formula & space group & measured & method & result \\
\hline
In₄S₅ & I4/m, no. 87 & - & r2SCAN+rVV10, from the Fermi surface & average plasma frequency ω_p 3.92 eV \\
MgLi & Fd-3m, no. 227 & - & r²SCAN & calculated E_g 0.00 eV \\
Zn2GaPS2 & Cmc21 & - & r²SCAN & density 4.11 g/cm^3; E_compound − E_competing phases 48 meV per atom; E_coh per atom 3.29 eV atom⁻¹ \\
PtCu₂O₃ & Cccm, no. 66 & - & r2SCAN+U & calculated E_g 1.18 eV \\
Hg₄K₃RbSb₄Te₁₀Se₂ & P1, no. 1 & - & G0W0 from r2SCAN (with r2SCAN's spin-orbit coupling added) & calculated minimum direct band gap (G0W0+SOC) 1.90 eV; calculated E_g,dir − E_g (G0W0+SOC) 0.05 eV \\
Ni₃CoP₈ & R-3, no. 148 & - & r²SCAN & magnetic moment 0.00 Bohr magnetons per atom \\
FeNiB2 & Pmc21 & - & r²SCAN & average volume per atom 8.0 Å³/atom \\
AsP & R3m, no. 160 & P0.5As0.5 (alloy, Cmce): band gap 0.26 eV (absorption edge from polarised infrared reflection) & HSE06 & calculated E_g 1.56 eV \\